{"formula": "Ti₄N₃SO", "sg": "Cm", "xc": "PBEsol", "average DOS within approximately ±0.2 eV of the Fermi level [states/eV per atom]": 0.394}
{"formula": "Rb₂TeCl₄Br₂", "sg": "I4/mmm", "xc": "HSE06", "theoretical Eg [eV]": 2.98}
{"formula": "NbB₂", "sg": "P6/mmm", "case": "on the lattice of WB2", "xc": "MACE-MPA-0 (machine-learned potential)", "elastic stiffness c44 [GPa]": 343.6, "Poisson's ratio (Hill)": 0.176, "polycrystalline P-wave velocity [km/s]": 9.572, "speed of sound (shear waves, polycrystal) [km/s]": 6.004, "elastic-constant Debye temperature TD [K]": 955.1, "expt.": "unstrained NbB2 (P6/mmm): Debye temperature 846 K (polycrystal, calorimetric, low-temperature specific heat)"}
{"formula": "Sc₂Ba₂P₂O", "sg": "I4/mmm", "xc": "SCAN", "average DOS within approximately ±0.2 eV of the Fermi level [states/eV per atom]": 0.566}